Computed values

At the HSE06@PBE level, rhombohedral ordered CdS0.8Se0.2(11-20) surface in R3m (6.3 Å thick layer) shows an electron affinity (EA) of 3.98 eV. At the DFT-PBEsol level, tetragonal ordered ZnSe0.2Te0.8 in I-4 (remark: without LO-TO splitting) shows a highest Γ-point phonon frequency of 207 1/cm. At the DFT-PBE level, a neutral Si interstitial in GeSi5N8 in Pm (28-atom cell) shows a maximum host-atom displacement Δr_max of 0.267 angstrom. According to PET-OMat-S+D3(BJ) (machine-learned potential), Al5GaAs4Sb2 in P1 has a V/N of 24.8 Å³/atom. At the DFT-PBEsol level, KMnFeAs2 in Cmme shows an a of 5.166 angstrom, a b-axis length of 14.29 angstrom, a unit cell dimension c of 5.178 angstrom, a mass density of 5.209 g/cc, a ⟨dNN⟩ of 2.540 angstrom and a shortest interatomic distance of 2.340 angstrom. At the DFT-PBE level, the (001) surface of HfZr3O8 in Immm (6.9 Å film) shows an electron affinity (EA) of 3.61 eV. According to HSE06@PBE, monoclinic GeSi2N4 in Pm has a calculated largest spacing between adjacent energy levels near the Fermi level of 5.024 eV and a calculated energy gap between occupied and unoccupied states of 5.024 eV. According to r2SCAN+rVV10, a sheet of HfNBr in Pmmn (1 layer) has an electron affinity (EA) of 3.86 eV. According to DFT-PBE, orthorhombic hafnium dioxide in Pbca has an a of 5.553 angstrom, a b-axis length of 9.875 angstrom and a unit cell dimension c of 5.773 angstrom. In the lab, HfO2 (Pbca) shows a = 5.06, b = 10.017, c = 5.228 Å (diffraction, on the paper's own axes). According to DFT (r2SCAN), Mg2ZnCd5O8 in Pm has a V/N of 14.6 Å³/atom. According to DFT-PBEsol, monoclinic Fe4Cr3 in C2/m has a formation energy per atom of 0.07 eV per atom. According to DFT-PBEsol, a (110) surface slab of mercuric selenide (~9 Å thick, outermost Se replaced by Te) has an E_vac − E_VBM of 4.78 eV. According to PET-OMat-S (machine-learned potential), a neutral tungsten vacancy defect (Vac_{W}) in 2H-tungsten disulphide in P6_3/mmc (24-atom simulation cell, S-rich chemical potentials) (remark: doubtful: it includes the strain energy of another functional's geometry) has a ΔEf of 3.65 eV. According to DFT-PBE, NiAs-type vanadium phosphide(11-20) surface (11.0 Å thick layer) has a surface energy per unit area of 1.93 J m⁻². According to DFT (LDA), monoclinic Ni2FeCo3P4 in Pm (remark: doubtful: it includes the strain energy of another functional's geometry) has a formation energy per atom of -0.63 eV per atom. At the PET-MAD-S 1.6 (machine-learned potential) level, Si substituting for In (site 2 of 2) in In2GaAlN4 in I-4 (1 in 8) shows a ΔE_sub of -2.11 eV.